1. diamond-cubic silicon (Fd-3m, #227), at 8 GPa: PBE G_Hill 66.62 GPa, aggregate Young's modulus Y (VRH) 168.5 GPa, elastic tensor component C11 185.4 GPa, elastic tensor component C12 86.47 GPa, elastic tensor component C44 81.34 GPa [observed: Si (Fd-3m) at ambient pressure: shear modulus 64.1 GPa, Young's modulus 160 GPa (300 K, nominal value); Si (cubic, Fd-3m) at ambient pressure: C12 63.9 GPa (single crystal, 298 K), C44 79.6 GPa (single crystal, 298 K); Si (diamond, Fd-3m) at ambient pressure: C11 166 GPa (ultrasonic wave propagation)]
2. Hf3Nb2Cr3N8 (Pm): MACE-MPA-0 (machine-learned potential) G_Hill 90.16 GPa, aggregate Young's modulus Y (VRH) 238.6 GPa, polycrystalline Poisson's ratio ν (Hill average) 0.323, vL (polycrystal) 5.900 km/s, vt (polycrystal) 3.016 km/s, Debye temperature from elastic wave velocities 461.4 K
3. wurtzite InN (P63mc): PBEsol (remark: doubtful) G_Hill 52.95 GPa, aggregate Young's modulus Y (VRH) 140.6 GPa, elastic tensor component C11 213.4 GPa, elastic tensor component C12 108.5 GPa, elastic tensor component C13 89.03 GPa, elastic tensor component C33 222.2 GPa [observed: C12 104 GPa (wurtzite, 300 K); InN (P63mc): C11 225 GPa (film, grazing-incidence inelastic x-ray scattering), C13 108 GPa (film, grazing-incidence inelastic x-ray scattering), C33 265 GPa (film, grazing-incidence inelastic x-ray scattering)]
4. LiZn (Fd-3m, #227): PET-OMat-S (machine-learned potential) G_Hill 23.58 GPa, aggregate Young's modulus Y (VRH) 59.25 GPa, elastic tensor component C11 54.57 GPa, elastic tensor component C12 33.46 GPa, elastic tensor component C44 40.05 GPa, polycrystalline Poisson's ratio ν (Hill average) 0.256
5. 2H-tungsten diselenide: GFN1-xTB (tight binding) G_Hill 40.08 GPa, aggregate Young's modulus Y (VRH) 96.74 GPa, elastic tensor component C11 183.2 GPa, elastic tensor component C12 24.10 GPa, elastic tensor component C13 11.90 GPa [observed: WSe2 (P63/mmc): Young's modulus 258.6 GPa (monolayer)]
6. Hg2Zn5S6Se (R3m, #160): Stillinger-Weber (force field) G_Hill 25.99 GPa, aggregate Young's modulus Y (VRH) 70.46 GPa, elastic tensor component C11 117.5 GPa, elastic tensor component C12 61.71 GPa, elastic tensor component C13 62.16 GPa, elastic tensor component C33 125.9 GPa
7. HfWSiC (Pmmm, #47): PET-OMAD-S (machine-learned potential) G_Hill 85.95 GPa, aggregate Young's modulus Y (VRH) 224.7 GPa, polycrystalline Poisson's ratio ν (Hill average) 0.307, vL (polycrystal) 5.098 km/s, vt (polycrystal) 2.689 km/s, Debye temperature from elastic wave velocities 370.9 K
8. Zn6S5Te (P3m1, #156): Stillinger-Weber (force field) G_Hill 33.70 GPa, aggregate Young's modulus Y (VRH) 91.29 GPa, elastic tensor component C11 178.9 GPa, elastic tensor component C12 92.46 GPa, elastic tensor component C13 72.06 GPa, elastic tensor component C33 129.6 GPa
9. B2AsSb (P-4m2, #115): MACE-MPA-0 (machine-learned potential) G_Hill 56.07 GPa, aggregate Young's modulus Y (VRH) 146.9 GPa, elastic tensor component C11 204.1 GPa, elastic tensor component C12 69.39 GPa, elastic tensor component C13 105.4 GPa, elastic tensor component C33 195.7 GPa
10. InGaAs2 (P-4m2, #115), in the unit cell of InGaP2: MACE-MPA-0 (machine-learned potential) G_Hill 25.53 GPa, aggregate Young's modulus Y (VRH) 70.06 GPa, elastic tensor component C11 135.2 GPa, elastic tensor component C12 54.69 GPa, elastic tensor component C13 83.49 GPa, elastic tensor component C33 109.3 GPa
11. niobium diarsenide (C2/m, #12), C2/m symmetry prior to optimization: PBEsol G_Hill 98.67 GPa, aggregate Young's modulus Y (VRH) 239.6 GPa
12. wurtzite beryllium selenide (P63mc, #186): r²SCAN G_Hill 55.59 GPa, aggregate Young's modulus Y (VRH) 135.3 GPa, elastic tensor component C11 159.6 GPa, elastic tensor component C12 46.57 GPa, elastic tensor component C13 29.78 GPa
13. Mn3Ru3In2C2 (P-4m2, #115): MACE-MPA-0 (machine-learned potential) G_Hill 77.78 GPa, aggregate Young's modulus Y (VRH) 200.7 GPa, elastic tensor component C11 294.6 GPa, elastic tensor component C12 105.9 GPa, elastic tensor component C13 97.45 GPa, elastic tensor component C33 247.4 GPa
14. Pb4SSe2Te (Pmmm, #47): PET-OMat-S (machine-learned potential) G_Hill 21.60 GPa, aggregate Young's modulus Y (VRH) 55.76 GPa, polycrystalline Poisson's ratio ν (Hill average) 0.291, vL (polycrystal) 3.070 km/s, vt (polycrystal) 1.667 km/s, Debye temperature from elastic wave velocities 177.0 K
15. BaCd2Sb2 (P-3m1, #164), in the unit cell of BaCd2As2: r²SCAN G_Hill 13.89 GPa, aggregate Young's modulus Y (VRH) 39.43 GPa, elastic tensor component C11 124.0 GPa, elastic tensor component C12 68.97 GPa, elastic tensor component C13 59.84 GPa
16. InGaAlN3 (P3m1, #156): PET-MAD-S 1.6 (machine-learned potential) G_Hill 87.46 GPa, aggregate Young's modulus Y (VRH) 225.3 GPa, elastic tensor component C11 315.0 GPa, elastic tensor component C12 110.9 GPa, elastic tensor component C13 90.38 GPa, elastic tensor component C33 385.0 GPa
17. YSc6InN8 (Cmmm): PET-OMAD-S (machine-learned potential) G_Hill 136.1 GPa, aggregate Young's modulus Y (VRH) 330.4 GPa
18. Sn2Ge3Si3 (P3m1): PET-OMAD-S (machine-learned potential) G_Hill 31.97 GPa, aggregate Young's modulus Y (VRH) 81.85 GPa, elastic tensor component C11 105.5 GPa, elastic tensor component C12 41.59 GPa, elastic tensor component C13 34.92 GPa, elastic tensor component C33 125.7 GPa
19. Si2SSe3 (C2, #5): PET-OMat-S (machine-learned potential) G_Hill 14.16 GPa, aggregate Young's modulus Y (VRH) 34.12 GPa, polycrystalline Poisson's ratio ν (Hill average) 0.205, vL (polycrystal) 3.363 km/s, vt (polycrystal) 2.049 km/s, Debye temperature from elastic wave velocities 225.5 K
20. ScAlO3 (Cm): MACE-MPA-0+D3(BJ) (machine-learned potential) G_Hill 77.64 GPa, aggregate Young's modulus Y (VRH) 195.4 GPa, polycrystalline Poisson's ratio ν (Hill average) 0.259, vL (polycrystal) 7.940 km/s, vt (polycrystal) 4.531 km/s, Debye temperature from elastic wave velocities 683.9 K [observed: ScAlO3 (Pnma): longitudinal speed of sound 9.25 km/s (polycrystal, bulk density 4.15 g/cm3); ScAlO3 (perovskite, Pnma): shear modulus 140 GPa (isotropic aggregate value), transverse speed of sound 5.72 km/s (isotropic aggregate)]
21. InGaS2 (R3m, #160), in the unit cell of InGaSe2: PBEsol+D3(BJ) G_Hill 13.49 GPa, aggregate Young's modulus Y (VRH) 30.40 GPa, elastic tensor component C11 64.12 GPa, elastic tensor component C12 11.44 GPa, elastic tensor component C13 2.62 GPa
22. In2GaN2As (Imm2, #44): r²SCAN (remark: doubtful) G_Hill 51.69 GPa, aggregate Young's modulus Y (VRH) 134.4 GPa, polycrystalline Poisson's ratio ν (Hill average) 0.300, theoretical Vickers hardness (Hv, empirical model) 7.806 GPa, vL (polycrystal) 5.331 km/s, vt (polycrystal) 2.850 km/s
23. Ge2SSe (R-3m, #166): PET-OMat-S (machine-learned potential) G_Hill 33.91 GPa, aggregate Young's modulus Y (VRH) 85.01 GPa, elastic tensor component C11 102.0 GPa, elastic tensor component C12 28.84 GPa, elastic tensor component C13 43.25 GPa, elastic tensor component C33 82.95 GPa
24. rock-salt GeS (Fm-3m): LDA G_Hill 56.47 GPa, aggregate Young's modulus Y (VRH) 136.3 GPa, elastic tensor component C11 215.4 GPa, elastic tensor component C12 8.65 GPa, elastic tensor component C44 36.76 GPa, polycrystalline Poisson's ratio ν (Hill average) 0.207
25. InGaAlSb3 (P3m1, #156): MACE-MPA-0+D3(BJ) (machine-learned potential) G_Hill 21.99 GPa, aggregate Young's modulus Y (VRH) 57.77 GPa, elastic tensor component C11 87.10 GPa, elastic tensor component C12 35.86 GPa, elastic tensor component C13 30.51 GPa, elastic tensor component C33 96.79 GPa
26. Fe3Co3Ga2C (P4mm): PET-OMat-S (machine-learned potential) G_Hill 82.66 GPa, aggregate Young's modulus Y (VRH) 214.2 GPa, elastic tensor component C11 309.5 GPa, elastic tensor component C12 91.30 GPa, elastic tensor component C13 137.4 GPa, elastic tensor component C33 226.2 GPa
27. stumpflite (PtSb): MACE-MPA-0 (machine-learned potential) G_Hill 30.92 GPa, aggregate Young's modulus Y (VRH) 85.44 GPa, elastic tensor component C11 159.8 GPa, elastic tensor component C12 104.9 GPa, elastic tensor component C13 83.46 GPa, elastic tensor component C33 224.3 GPa
28. PtCo3Si4 (R3): GFN1-xTB (tight binding) G_Hill 50.83 GPa, aggregate Young's modulus Y (VRH) 136.8 GPa, elastic tensor component C11 224.5 GPa, elastic tensor component C12 125.2 GPa, elastic tensor component C13 111.6 GPa, elastic tensor component C33 189.3 GPa
29. LuGaAl2O6 (R3, #146): MACE-MPA-0 (machine-learned potential) G_Hill 90.92 GPa, aggregate Young's modulus Y (VRH) 235.3 GPa, elastic tensor component C11 344.9 GPa, elastic tensor component C12 156.9 GPa, elastic tensor component C13 105.3 GPa, elastic tensor component C33 302.0 GPa
30. CsCl-type IrGa, in the unit cell of IrAl: SevenNet-0 (machine-learned potential) G_Hill 28.18 GPa, aggregate Young's modulus Y (VRH) 81.49 GPa, elastic tensor component C11 272.7 GPa, elastic tensor component C12 241.7 GPa, elastic tensor component C44 42.00 GPa, polycrystalline Poisson's ratio ν (Hill average) 0.446
31. periclase (magnesia): r²SCAN G_Hill 138.3 GPa, aggregate Young's modulus Y (VRH) 326.8 GPa, elastic tensor component C11 320.8 GPa, elastic tensor component C12 96.20 GPa, elastic tensor component C44 158.9 GPa [observed: shear modulus 130.3 GPa (cubic), Young's modulus 310 GPa (NaCl type, polycrystal), C11 293 GPa (cubic, single crystal, 298 K), C12 95.1 GPa (293 K), C44 148 GPa (single crystal, 293 K, ultrasonic)]
32. RuRhCo2 (C2/m): PET-OMat-S (machine-learned potential) G_Hill 122.2 GPa, aggregate Young's modulus Y (VRH) 298.9 GPa, polycrystalline Poisson's ratio ν (Hill average) 0.224, vL (polycrystal) 5.667 km/s, vt (polycrystal) 3.382 km/s, Debye temperature from elastic wave velocities 480.1 K